Q: What does WC give for ordered In0.875Al0.125 (P-6m2)?
A: The density of states within about 0.2 eV of the Fermi energy is 0.450 states/eV per atom.

Q: What does r2SCAN meta-GGA give for Co2 Sn3 (P-3m1)?
A: The lowest q = 0 optical phonon frequency ν_opt (minus sign if imaginary) is 103.6 cm⁻¹.

Q: What does r2SCAN meta-GGA give for Cs2TiBr4Cl2 (I4/mmm) (remark: doubtful)?
A: The CBM effective mass is 2.24 m₀.

Task: estimate the PET-OMat-S (machine-learned potential) result for Cd1 Fe2 Y3 (P4/mmm).
Answer: C44 22.22 GPa, Poisson's ratio (Voigt–Reuss–Hill average) 0.284, longitudinal wave speed cL in a polycrystal 3.547 km/s, isotropic aggregate VS 1.949 km/s and elastic Debye temperature θD 232.6 K

Task: estimate the DFT (PBEsol) result for Bi1 Cl6 Mg1 Rb1 (P312).
Answer: volume per atom 31.8 Å^3/atom

Q: What does LC-ωPBE give for F6 Ge1 Li1 Tl1 (P312)?
A: The C33 is 45.07 GPa, the C44 is 10.05 GPa, the Poisson's ratio (Voigt–Reuss–Hill average) is 0.313, the longitudinal wave speed cL in a polycrystal is 3.057 km/s, the isotropic aggregate VS is 1.595 km/s and the elastic Debye temperature θD is 210.5 K.

Q: What does HSE06 hybrid DFT give for Ga1 I4 Li1 Na2 (I4/mmm) (remark: doubtful: it includes the strain energy of another functional's geometry)?
A: The mixing enthalpy with respect to I4/mmm Na3GaI4 and I4/mmm Li3GaI4 is 2.929 meV/atom.

Q: What does PET-OMat-S (machine-learned potential) give for Cd2HgTe3 (P-4m2)?
A: The average lattice thermal conductivity at 300 K is 1.501 W/mK, the phonon thermal conductivity perpendicular to the c-axis at 300 K is 1.586 W/mK, the lattice thermal conductivity parallel to c (300 K) is 1.332 W/mK and the average κL at 300 K (isotopically pure) is 1.508 W/mK.

Q: What does DD-RSH-CAM give for h-BN (P63/mmc) (-0.5% uniaxial strain along [11-20])?
A: The calculated minimum direct band gap is 7.096 eV.
Experiment gives BN (hexagonal layered, P63/mmc) a smallest direct gap of 6.36 eV (film, 300 K, photocurrent excitation spectroscopy).

Task: estimate the r2SCAN meta-GGA result for Ge1 Si5 (Imm2) (at 4 gigapascals).
Answer: calculated minimum direct band gap 1.201 eV

Task: estimate the RPA@r2SCAN result for Cu1 Ni1 Ta1 W1 (Pmmm).
Answer: heat of formation 0.12 eV atom⁻¹

Q: What does DFT (PBEsol) give for Ba1 N2 (C2/c) (remark: without LO-TO splitting)?
A: The highest optical phonon frequency at Γ is 1602 cm⁻¹.

Q: What does DFT (PBEsol) give for ordered Al0.8Ga0.2 (I4/m)?
A: The volume per atom is 16.4 Å^3/atom.

Q: What does DFT (PBEsol) give for Be1 S2 Zn1 (Pmn21) (remark: doubtful)?
A: The direction-averaged hole mass mh (harmonic mean) is 0.711 m₀.

Q: What does PET-OMAD-S (machine-learned potential) give for ordered Lu2CS0.5Se0.5 (P-6m2)?
A: The lowest q = 0 optical phonon frequency ν_opt (minus sign if imaginary) is 50.16 cm⁻¹.

Q: What does DFT-LDA give for In3 S6 Sc2 Y1 (C2/m) (with the lattice vectors of YSc2In3Se6)?
A: The calculated minimum direct band gap is 1.108 eV.

Q: What does DFT-LDA give for C2 V2 W1 (R-3m)?
A: The volume per atom is 10.4 Å^3/atom.

Q: What does HSE06 hybrid DFT give for RbK2TlI4 (P2/m) (remark: doubtful)?
A: The CBM effective mass is 0.53 m₀.

Task: estimate the r2SCAN meta-GGA result for Hf2 O8 Pb1 Si1 (Cmm2).
Answer: direction-averaged hole mass mh (harmonic mean) 2.027 m₀

Task: estimate the CHGNet 0.3.0 (machine-learned potential) result for ilmenite-type LiNbO3 (R-3) (+1% biaxial strain in the (11-20) plane) (remark: without LO-TO splitting).
Answer: highest optical phonon frequency at Γ 714 cm⁻¹
In the lab, unstrained LiNbO3 (R-3) shows a highest zone-centre phonon of 738 cm⁻¹ (powder, Raman scattering).

Task: estimate the DFT-LDA result for Ba1 F1 I1 (P-6m2).
Answer: volume per atom 28.0 Å^3/atom
Experiment gives Ba1 F1 I1 (P4/nmm) a volume of 28.74 Å³/atom (diffraction).

Task: estimate the r2SCAN meta-GGA result for ordered Mg0.5Zn0.5S (I-42d).
Answer: cell parameter a 5.538 angstrom, lattice parameter c 11.01 angstrom, crystal density 3.026 g/cc and average nearest-neighbor distance 2.369 angstrom

Task: estimate the HSE12s result for C1 N1 V1 W3 (Imm2) (-3% biaxial strain parallel to (010)).
Answer: calculated bandgap energy 0.00 eV

Task: estimate the HSE06 hybrid DFT result for ordered LiIn0.5Ga0.5O2 (I-4).
Answer: calculated bandgap energy 3.94 eV